Simulation summary

When tungsten sulfide selenide [P6̄m2, no. 187] is calculated with LDA, the calculated max. energy gap near EF is 0.740 eV and the calculated highest occupied to lowest unoccupied eigenvalue gap is 0.740 eV. Experimentally, WSeS (P3m1) has an optical gap of 1.84 eV (film, 1 layer, photoluminescence band centre).
We ran mBEEF on Au₃In₄Sb₂(0 1 0) [Immm, no. 71] (4.7 Å film) and found that its electron work function is 4.7 eV.
When In-site Cd (Cd_In) (site 1 of 2) in monoclinic indium orthovanadate [C2/m, no. 12] (1 in 4) is calculated with LDA, the total spin moment per cell is 1 μ_B and the maximum site-projected spin moment is 0.404 μ_B.
When Au substituting for Ni (next to 4 Fe and 8 Ni) in FeCo2Ni2 [I4mm] (25% Au) is calculated with r2SCAN, the electronic density of states near the Fermi level (within about 0.4 eV) is 0.811 states/eV per atom, the spin polarisation near the Fermi level is -66.26 %, the total spin moment per cell is 15.11 μ_B and the maximum site-projected spin moment is 3.005 μ_B.
We ran LDA on the (010) surface of Ag3GaAl2 [Pmmn] (8.7 Å film) and found that its electron work function is 4.5 eV.
When the (010) surface of Cd2STe [Pmc21] (15.0 Å film) is calculated with r2SCAN, the ionization potential (IP) is 5.4 eV.
We ran optB86b-vdW on Ge-site In (In_Ge) in double perovskite MgLa₂GeO₆ (1 in 4) and found that its total spin moment per cell is 0.999 μ_B and its maximum site-projected spin moment is 0.056 μ_B.
When Li₂Mg₃CdSc₂Te₈ [C2, no. 5] is calculated with PBEsol, the formation energy per atom is -0.8 eV per atom.
When a thin (001)-oriented layer of Au₂Cu₃Al₂ (about 13 Å thick (on the ordered crystal's own axes), with Si for the outermost Al) is calculated with HSE06, the calculated energy gap is 0.0 eV.
We ran rMGGAC on Al substituting for Ge in GeS2 [I-42d] (25% Al) and found that its total spin moment per cell is 0.996 μ_B and its maximum site-projected spin moment is 0.119 μ_B.
We ran r2SCAN on O substituting for B in CaPt3B [P4mm] (1 in 8) and found that its cell parameter along the c axis is 4.874 Å and its change in average atomic volume is -0.367 %.
We ran HISS on a neutral Al-site vacancy (V_Al) in Y₃NiCu₂Al₃ [P31m, no. 157] (27-atom cell) and found that its electronic density of states near the Fermi level (within about 0.4 eV) is 0.514 states/eV per atom.